With LDA, we obtain for Sn5GeSi4 (Imm2) (remark: doubtful: the gap is so narrow that the bands may be inverted) a hole mass (harmonic mean over directions) of 0.064 m_e.
Calculations on InGaO3 (R-3) (-0.8% uniaxial strain along [0001]) with PBEsol yield a volume of 11.1 Å³ per atom. Measurements on unstrained InGaO3 (P63/mmc) find a volume of 11.42 Å³/atom (diffraction).
Calculations on hexagonal BaVS3 (P63/mmc) with vdW-DF-cx yield a magnetic moment of 0.14 μB per atom.
With GW (G0W0@PBE), we obtain for ordered Na0.5Li2.5P (P3m1) (under biaxial strain of -1% in the (0001) plane) a calculated smallest direct gap of 2.447 eV.
Calculations on Fe3SSe2 (P4/nmm) with rev-vdW-DF2 yield a formation energy of -0.40 eV per atom.
Calculations on YGaN2 (Pmc21) with r²SCAN yield a calculated band gap of 1.60 eV.
Calculations on CdHgSSe (P3m1) with Stillinger-Weber (force field) yield a volume of 26.4 Å³ per atom.
With r2SCAN+D3(BJ), we obtain for Bi2Sb4Te9 (P-3m1) (-4.5% biaxial strain in (0001), no Poisson relaxation) a mean distance to the nearest neighbour of 3.002 Å, a shortest distance from Te to its first shell of neighbours of 2.953 Å and a longest distance from Te to its first shell of neighbours of 3.182 Å.
Calculations on NbZrO4 (P4/mmm) (under uniaxial strain of +2.4% in the [110] direction) with PBEsol yield a mean transverse strain of -0.568 %.
Calculations on Hf2SnGeO8 (P2) with PET-OMat-S (machine-learned potential) yield a shear modulus (Hill average) of 51.94 GPa, a Young's modulus (Hill average) of 141.0 GPa, a Poisson's ratio (Hill average) of 0.357, a longitudinal speed of sound in a polycrystal of 5.775 km/s, a transverse speed of sound in a polycrystal of 2.720 km/s and an elastic Debye temperature of 384.4 K.
With PBEsol+U, we obtain for LaAgTi2O6 (P4/mmm) (under biaxial strain of +3.6% in the (001) plane) a calculated smallest direct gap of 2.460 eV.
Calculations on Ta2NbCrV2C4 (Pm) with PBE yield a volume of 11.5 Å³ per atom.